Calculated properties

PBEsol run on intermetallic NbNi2Zn3 (No. 123) finished: bulk modulus B0 = 167 GPa
HSE06 run on Cd3PbS2Te2 (No. 160), constrained to the Cd3HgS2Te2 lattice finished: calculated smallest direct gap = 1.514 eV
PET-OMat-S (machine-learned potential) run on sodium bismuth chloride NaBiCl6 (No. 166) (remark: without LO-TO splitting) finished: highest phonon wavenumber at q = 0 (without LO–TO splitting) = 274 cm⁻¹
r2SCAN run on Cu3NbSe4 (I-42m) (remark: doubtful) finished: electron effective mass m* = 0.45 m₀
SevenNet-0 (machine-learned potential) run on intermetallic PdAu3Sn6 (No. 156) finished: formation energy from the elements = -0.26 eV/atom
PET-OMat-S (machine-learned potential) run on B2 CoGa, (111) in-plane biaxial strain of +1.5% finished: cell volume per atom = 12.2 Å³/atom; vs expt.: unstrained CoGa (Pm-3m): volume 11.92 Å³/atom (diffraction)
GFN1-xTB (tight binding) run on tin silicide Sn3Si2 (No. 160), +1.6% strain applied along the [11-20] axis finished: E_strained − E_unstrained = 1.357 meV/atom, stress along the uniaxial loading direction (positive for tension) = 0.941 GPa
PBEsol run on intermetallic MgRh6Pt (No. 12), at 7.5 GPa finished: calculated electronic band gap = 0.00 eV
r2SCAN+rVV10 run on MoO3-II (P21/m), +4.5% shear strain between [100] and [010] finished: average nearest-neighbor distance ⟨dNN⟩ = 1.759 Å, smallest first-neighbour distance of oxygen = 1.674 Å, maximum distance from O to its first-shell neighbors = 1.945 Å
GAM run on potassium ytterbium bromide KYbBr3 (No. 221), biaxially strained by +1.5% in the (111) plane, cell otherwise fixed (remark: 4f levels left out) finished: calculated smallest direct gap = 3.816 eV
AM05 run on Ti2SnN (P63/mmc) finished: cell volume per atom = 14.1 Å³/atom
r2SCAN run on Ge2Sn3C3 (No. 6) finished: cell volume per atom = 17.9 Å³/atom
PBEsol run on intermetallic LuCu5 (No. 191) finished: cell volume per atom = 14.0 Å³/atom
r2SCAN run on calcium hydride CaH2 (No. 225), (001) in-plane biaxial strain of -0.5% finished: calculated smallest direct gap = 3.429 eV
PET-OMat-S (machine-learned potential) run on HfZr2PdNi3Sb4 (No. 6), (001) in-plane biaxial strain of +1.6% finished: E_strained − E_unstrained = 4.306 meV/atom, average in-plane stress (tensile positive) = 2.143 GPa
Stillinger-Weber (force field) run on cadmium mercury telluride Cd5Hg2Te7 (No. 160) finished: cell volume per atom = 33.9 Å³/atom
PBEsol run on intermetallic MoRh (No. 123), (001) in-plane biaxial strain of -0.8% finished: calculated electronic band gap = 0.00 eV; vs expt.: unstrained MoRh (phase not stated): band gap 0 eV (a metal, no gap)
r2SCAN run on BaPbHfNbO6 (No. 129) finished: cell volume per atom = 13.9 Å³/atom
MACE-MPA-0 (machine-learned potential) run on potassium nickel chloride K2NiCl5 (No. 107) finished: Hill-averaged shear modulus GH = 8.41 GPa, E_VRH = 21.77 GPa, C11 = 30.93 GPa, C12 = 7.90 GPa, C13 = 13.90 GPa, C33 = 25.93 GPa
TASK run on MgBe3Se4 (P-43m), -1.5% biaxial strain in the (001) plane finished: electron effective mass m* = 0.40 m₀
r2SCAN+SOC run on UAl2 (Fd-3m), +1.6% uniaxial strain along [001] finished: net magnetic moment μ = 0.90 μB/atom
r2SCAN run on alpha-SrSiO3, biaxially strained by -1.5% in the (010) plane, cell otherwise fixed finished: E_strained − E_unstrained = 4.905 meV/atom, average in-plane stress (tensile positive) = -3.245 GPa
r2SCAN+D3(BJ) run on NbOBrI2 (No. 12) finished: calculated smallest direct gap = 0.905 eV
DD-r2SCANH run on Rb2ZrI3Br3 (No. 166) finished: calculated electronic band gap = 4.04 eV